First-principles data

α-BiB3O6 (space group C2), +0.75% biaxial strain in the (100) plane by PET-MAD-S 1.6 (machine-learned potential) (remark: doubtful: it relaxed to a cell whose proportions differ from the given one's by over 8%) => lowest Γ-point phonon frequency excluding acoustic modes (imaginary reported as negative) 132.7 cm⁻¹
L12 Ni3Ge (space group Pm-3m, #221), at 6 GPa by AM05 => lowest Γ-point phonon frequency excluding acoustic modes (imaginary reported as negative) 219.2 cm⁻¹
HfAl2 (space group Fd-3m, #227) by GGA-PBEsol => lowest Γ-point phonon frequency excluding acoustic modes (imaginary reported as negative) 113.6 cm⁻¹
SnPb2Si3Ge6 (space group P31m, #157), -2.4% biaxial strain in the (0001) plane by PET-OMat-S (machine-learned potential) => lowest Γ-point phonon frequency excluding acoustic modes (imaginary reported as negative) 40.58 cm⁻¹
TiTaC2 (space group P4/mmm, #123), +2% uniaxial strain along [100] by MACE-MPA-0 (machine-learned potential) => lowest Γ-point phonon frequency excluding acoustic modes (imaginary reported as negative) 185.0 cm⁻¹
Ga2Al2P3Sb (space group Pm, #6) by LDA => lowest Γ-point phonon frequency excluding acoustic modes (imaginary reported as negative) 64.29 cm⁻¹
SnPb2S3 (space group Immm, #71) by PET-MAD-S 1.6 (machine-learned potential) => lowest Γ-point phonon frequency excluding acoustic modes (imaginary reported as negative) -122.8 cm⁻¹
GeInSb3S7 (space group P3m1, #156) by rVV10 => lowest Γ-point phonon frequency excluding acoustic modes (imaginary reported as negative) -29.93 cm⁻¹
Mg5Se4Te (space group I-4m2) by GGA-PBEsol => lowest Γ-point phonon frequency excluding acoustic modes (imaginary reported as negative) 41.42 cm⁻¹
Pb2ZrTiO6 (PZT 50/50) (space group Amm2, #38) by GGA-PBE => lowest Γ-point phonon frequency excluding acoustic modes (imaginary reported as negative) 26.14 cm⁻¹, average electronic part of the relative permittivity 6.262, polarization-averaged long-wavelength refractive index 2.502; vs experiment: PbZr0.5Ti0.5O3 (alloy, P4mm): refractive index = 2.54 (film, ellipsometry at 633 nm); PbZr0.5Ti0.5O3 (perovskite, P4mm): electronic permittivity = 5.64 (film, spectroscopic ellipsometry)
GeSi3 (space group P3m1), +1% biaxial strain in the (10-10) plane by LDA => lowest Γ-point phonon frequency excluding acoustic modes (imaginary reported as negative) 89.10 cm⁻¹
Ti2CSn (space group P63/mmc), on the lattice of Hf2CSn by GGA-PBE => lowest Γ-point phonon frequency excluding acoustic modes (imaginary reported as negative) 45.90 cm⁻¹
CoIrGeSi (space group Pmn21) by MACE-MPA-0 (machine-learned potential) => lowest Γ-point phonon frequency excluding acoustic modes (imaginary reported as negative) 85.88 cm⁻¹
SnSi4Ge5 (space group Imm2, #44) by MACE-MPA-0 (machine-learned potential) => lowest Γ-point phonon frequency excluding acoustic modes (imaginary reported as negative) 61.56 cm⁻¹
Ba2SnTiSe6 (space group Pmm2) by PET-MAD-S 1.6 (machine-learned potential) => lowest Γ-point phonon frequency excluding acoustic modes (imaginary reported as negative) -55.13 cm⁻¹
PdTe2, sheet, +1% biaxial strain in its plane by MACE-MPA-0 (machine-learned potential) => lowest Γ-point phonon frequency excluding acoustic modes (imaginary reported as negative) 46.21 cm⁻¹
LuFeTe3 (space group Pm-3m, #221) by PET-OMat-S (machine-learned potential) => lowest Γ-point phonon frequency excluding acoustic modes (imaginary reported as negative) -112.2 cm⁻¹
γ-MoC (space group P-6m2), -1% uniaxial strain along [0001] by GGA-PBE => lowest Γ-point phonon frequency excluding acoustic modes (imaginary reported as negative) 536.8 cm⁻¹
Pt2Al3 (space group P-3m1, #164) by EAM (force field) => lowest Γ-point phonon frequency excluding acoustic modes (imaginary reported as negative) 74.82 cm⁻¹
Zr3N (space group R-3c, #167), -1.5% biaxial strain in the (0001) plane by PET-OMAD-S (machine-learned potential) => lowest Γ-point phonon frequency excluding acoustic modes (imaginary reported as negative) 109.3 cm⁻¹
Ge2ZrHfO6 (space group P4/mmm) by SevenNet-l3i5 (machine-learned potential) => lowest Γ-point phonon frequency excluding acoustic modes (imaginary reported as negative) -287.6 cm⁻¹
AlB2-type yttrium diboride (space group P6/mmm, #191), +1% biaxial strain in the (0001) plane by PET-MAD-S 1.6 (machine-learned potential) => lowest Γ-point phonon frequency excluding acoustic modes (imaginary reported as negative) 324.4 cm⁻¹
AlN (aluminum nitride), +0.75% biaxial strain in the (0001) plane by GGA-PBEsol => lowest Γ-point phonon frequency excluding acoustic modes (imaginary reported as negative) 237.4 cm⁻¹, average electronic part of the relative permittivity 4.600; vs experiment: unstrained AlN (P63mc): electronic permittivity = 4.6
InGa2N3 (space group I-4m2, #119), -2% biaxial strain in the (001) plane by CHGNet 0.3.0 (machine-learned potential) => lowest Γ-point phonon frequency excluding acoustic modes (imaginary reported as negative) 104.2 cm⁻¹